First-principles data

TaBi2 [Pnma, orthorhombic] by DFT-PBEsol → volume 24 Å³/atom
CsRbSn2O3 [R-3m, rhombohedral] by MACE-MPA-0 (machine-learned potential) → volume 28 Å³/atom
TaW4MoN6 [P-6m2, hexagonal] by DFT-PBEsol → volume 10 Å³/atom
FeZn6 [Fm-3m, cubic], spins alternating (111) planes by DFT-PBEsol → volume 14 Å³/atom
La2PdAuAg4 [P1, triclinic], P1 order with 33% unlike pairs by DFT-r2SCAN → volume 22 Å³/atom
Al5GaP5As [P1] by PET-OMAD-S+D3(BJ) (machine-learned potential) → volume 20 Å³/atom
TiPdSi [P-62m, hexagonal] by DFT-HSE06 → volume 15 Å³/atom
Sc4S3 [Cmmm, orthorhombic], -1.5% biaxial strain in the (001) plane by PET-OMat-S (machine-learned potential) → volume 19 Å³/atom
TiSn3O8 [Immm, orthorhombic], -2% biaxial strain in the (001) plane by DFT-HSE06 → volume 11 Å³/atom
Ag5Au2SnSb [Imm2, orthorhombic] by DFT-r2SCAN (remark: doubtful: it relaxed to a cell whose proportions differ from the given one's by over 8%) → volume 21 Å³/atom
BaSrAu2S2Br2 [P4mm, tetragonal] by PET-MAD-S 1.6 (machine-learned potential) → volume 28 Å³/atom
LiRhSe2 [P-3m1, trigonal], at 8 GPa by r²SCAN+rVV10 → volume 16 Å³/atom
ScPd2Ga [Cmcm] by MACE-MPA-0 (machine-learned potential) → volume 17 Å³/atom; vs experiment: ScPd2Ga (Fm-3m): volume = 15.97 Å³/atom (diffraction)
Ba3SrGe2O8 [Amm2] by DFT-r2SCAN → volume 14 Å³/atom
TaMo3 [Immm] by HSE03 → volume 16 Å³/atom
TiP [Fm-3m, cubic] by DFT-HSE06 → volume 15 Å³/atom
Ba4SiGe3N8 [P-4, tetragonal] by DFT-r2SCAN → volume 15 Å³/atom
Li2TlGaSe4 [I-42m, tetragonal] by PET-MAD-S 1.6 (machine-learned potential) → volume 25 Å³/atom
Ag2Se3 [Immm, orthorhombic] by DFT-HSE06 → volume 23 Å³/atom
In2Ti2O7 [C2/m, monoclinic] by DFT-HSE06 → volume 14 Å³/atom
HfCoNiSi3 [R3m] by DFT-r2SCAN → volume 14 Å³/atom
Ti3MoCo2Si3 [Amm2, orthorhombic], -2% biaxial strain in the (001) plane by DFT-PBEsol → volume 13 Å³/atom
Tl2GeSe3 [P-1, triclinic], -0.75% biaxial strain in the (001) plane by PET-MAD-S 1.6 (machine-learned potential) → volume 30 Å³/atom
HfZr3Mo2Si4 [Amm2, orthorhombic] by DFT-PBEsol → volume 17 Å³/atom
Ga5Al3TeSe7 [P3m1, trigonal], -0.75% biaxial strain in the (0001) plane by PET-OMat-S+D3(BJ) (machine-learned potential) → volume 25 Å³/atom
CsNaOsO4 [I-4, tetragonal] by DFT-HSE06 → volume 24 Å³/atom
ThNI [P4/nmm, tetragonal] by rev-vdW-DF2 → volume 26 Å³/atom
Ge4Sb2Se7 [R-3m, rhombohedral] by rev-vdW-DF2 → volume 24 Å³/atom
Ag2BiGaSe4 [P-1, triclinic], C2/m order by DFT-PBEsol → volume 22 Å³/atom
Zr4Ni4LiAg [P4/mbm, tetragonal] by DFT-PBEsol → volume 16 Å³/atom
CeLi2Zn3 [P6/mmm, hexagonal] by DFT-PBEsol → volume 17 Å³/atom
Mo5Ge3 [I4/mcm, tetragonal], -1.5% uniaxial strain along [110] by DFT-r2SCAN → volume 15 Å³/atom